Calculated properties

Within LDA, selenium (Se) (Pbam) is found to have an average volume per atom of 21 Å3/atom. In experiments on Se (P21/c), the volume is 28.47 Å³/atom (173 K, diffraction). Within PBEsol, magnesium sulfide (MgS) (P6₃mc) is found to have a CBM effective mass of 0.25 m0.